Computed values

formula  space group  system  theory  remark  volume [Å³/atom]  observed
ordered Cd0.5Zn0.5Se  P-4m2, No. 115  -  MS2  -  25.5  -
δ′-NbN  -  -  DFT (PBE)  -  10.7  volume 10.55 Å³/atom (diffraction)
brucite MgH2O2  -  -  PBE+rVV10L  -  8.1  volume 8.15 Å³/atom (diffraction)
L12 Ni3Ge  Pm-3m, No. 221  -  DFT (PBEsol)  -  11.0  -
Na2Te  Fm-3m  -  PET-OMAD-S (machine-learned potential)  -  31.8  volume 32.42 Å³/atom (diffraction)
zinc-blende GaP  F-43m  -  PET-OMAD-S+D3(BJ) (machine-learned potential)  -  19.5  volume 20.24 Å³/atom (diffraction)
O2 Si1  Cc, No. 9  -  rigid-ion Morse (force field)  doubtful: it relaxed to a cell whose proportions differ from the given one's by over 8%  14.7  volume 14.74 Å³/atom (diffraction)
FeB-type TiSi  Pnma  -  DFT (PBE)  -  15.0  -
MgZn2O3  I4/mmm  -  rigid-ion Morse (force field)  -  9.2  -
cubic Na2S  -  -  DFT (PBEsol)  -  22.9  volume 23.39 Å³/atom (diffraction)
antiperovskite Ni3CdN  -  -  DFT (PBEsol)  -  10.9  volume 11.40 Å³/atom (diffraction)
AlZrC2  R-3m  -  PW91  -  11.7  -
Al1 As2 B1  P-4m2, No. 115  -  optB88-vdW  -  18.7  -
N2 Si1 Zn1  R-3m, No. 166  biaxial ε_∥ = -1.6%, (0001) plane  DFT (PBEsol)  -  8.3  -
L12 Pt3Sn  Pm-3m  -  r²SCAN+SOC  -  16.3  volume 16.00 Å³/atom (diffraction)
Ga1 H1 Si1 Sr1  P3m1, No. 156  -  DFT (PBEsol)  -  18.0  volume 19.00 Å³/atom (diffraction)
Ti2Cd  I4/mmm  +0.8% biaxial strain in the (001) plane  DFT (r2SCAN)  -  18.3  unstrained Ti2Cd (I4/mmm): volume 18.36 Å³/atom (diffraction)
F2 H1 Na1  R-3m, No. 166  -  r²SCAN+D3(BJ)  -  11.5  volume 11.98 Å³/atom (diffraction)
NaMgAs  P4/nmm  -  PET-OMAD-S (machine-learned potential)  -  22.8  volume 23.26 Å³/atom (diffraction)
CdO  Fm-3m  -  TPSS  -  13.3  volume 12.94 Å³/atom (diffraction)
cubic antiperovskite La3AlN  -  -  DFT (PBEsol)  -  25.4  -
antifluorite Na2Se  -  -  DFT (PBEsol)  -  25.9  volume 26.31 Å³/atom (diffraction)
Al1 N3 Sc1 Y1  P3m1, No. 156  biaxial ε_∥ = -2%, (0001) plane  DFT (PBEsol)  -  10.9  -
B3 AlP  -  biaxial ε_∥ = -1.6%, (110) plane  DFT-LDA  -  19.6  -
fluorite CdF2  -  at 6 gigapascals  DFT (r2SCAN)  -  12.4  CdF2 (Fm-3m) at ambient pressure: volume 13.03 Å³/atom (diffraction)
C1 Si7  P3m1, No. 156  -  DFT-LDA  -  17.2  -
I1 Na1  Fm-3m, No. 225  -  DFT-LDA  -  30.8  volume 33.90 Å³/atom (diffraction)
Al2 In1 N3  P3m1, No. 156  -  PET-MAD-S 1.6 (machine-learned potential)  -  12.1  -
Mo1 Sb1  P-6m2, No. 187  -  DFT (PBE)  -  19.9  -
CsCl-type RuGa  -  biaxial ε_∥ = +1%, (110) plane  DFT (PBEsol)  -  13.5  unstrained RuGa (Pm-3m): volume 13.64 Å³/atom (diffraction)
rhombohedral LaAlO3  R-3c  -  DFT (PBEsol)  -  10.8  volume 11.05 Å³/atom (diffraction)
ordered Si0.5Ge0.5  P-6m2, No. 187  -  GFN1-xTB (tight binding)  -  23.2  -